First-principles data

Task: estimate the DFT (r2SCAN) result for calcium indium iodide (CaIn2I4) (space group #12).
Answer: transverse speed of sound in a polycrystal 1.075 km/s and elastic Debye temperature 102.6 K

Task: estimate the HISS result for platinum palladium silicide (Pt6Pd5Si) (space group #65) (on the lattice of Pt6Ni5Si).
Answer: density of states within about 0.4 eV of the Fermi level 0.656 states/eV per atom

Task: estimate the HSE06+D3 result for C4H6N2Te4 (space group P-1) (at 1 GPa).
Answer: density 3.992 g/cm³, mean distance to the nearest neighbour 1.370 Å and mean distance from the Te site to its first shell of neighbours 2.118 Å

Task: estimate the rVV10 result for Re3VS6Se2 (space group P3m1).
Answer: net moment 0.14 μB/atom

Q: What does rVV10 give for hafnium tantalum telluride (Hf2TaTe6) (space group #12) (remark: without LO-TO splitting)?
A: The top optical phonon is 179 cm-1.

Task: estimate the PET-OMat-S (machine-learned potential) result for ScPtNS (space group #123).
Answer: lowest optical phonon at the zone centre (negative if imaginary) -109.8 cm⁻¹

Task: estimate the hybrid DFT (HSE06) result for TaMoIrRh intermetallic (space group #47).
Answer: lowest optical phonon at the zone centre (negative if imaginary) 116.3 cm⁻¹

As measured, NiTi (P21/m) at ambient pressure has a volume of 13.64 Å³/atom (diffraction).
Task: estimate the r2SCAN-L result for CsCl-type NiTi (at 8 GPa).
Answer: volume 12.9 Å³/atom